Computed values

1. Ge1 Se2 [#43]: r²SCAN+rVV10 formation energy -0.29 eV/atom; vs experiment: Ge1 Se2 (P21/c): formation enthalpy -102 kJ/mol, or -0.353 eV per atom (by combustion calorimetry in fluorine)
2. V5O4(PO4)2 [P1]: r2SCAN formation energy -2.55 eV/atom
3. Bi1 Br3 [#84]: r²SCAN+D4 formation energy -0.68 eV/atom; vs experiment: Bi1 Br3 (P21/c): formation enthalpy -276 kJ/mol (298 K)
4. CuNi2Cl7 [P-3]: r2SCAN formation energy -0.80 eV/atom
5. rock salt KBr [#225]: r²SCAN+rVV10 formation energy -1.98 eV/atom; vs experiment: formation enthalpy -94.12 kcal/mol (NaCl type, 298 K)
6. Ca1 Cu2 S2 [#164]: HSEsol formation energy -1.16 eV/atom
7. F10 Fr2 Rb2 V3 [#12]: r²SCAN+U formation energy -2.98 eV/atom
8. Cs2HgTe2 [Ibam]: PBE formation energy -0.76 eV/atom
9. C2 Li7 Nd1 [#123]: optB88-vdW formation energy -0.02 eV/atom
10. K2Se3 [Pnma]: HSE06 formation energy -0.88 eV/atom
11. Ac1 F6 La1 [#11]: PBEsol formation energy -4.18 eV/atom
12. Ba2 Hf1 O6 Re1 [#123]: r2SCAN formation energy -2.98 eV/atom
13. LiPN2 [I-42d]: PBE formation energy -0.79 eV/atom
14. Eu4P2O [I4/mmm]: r²SCAN+rVV10 formation energy -1.85 eV/atom
15. Br1 I1 Pb1 [#87]: PBE formation energy -0.80 eV/atom
16. I2 Po1 [#12]: r²SCAN+rVV10 formation energy -0.13 eV/atom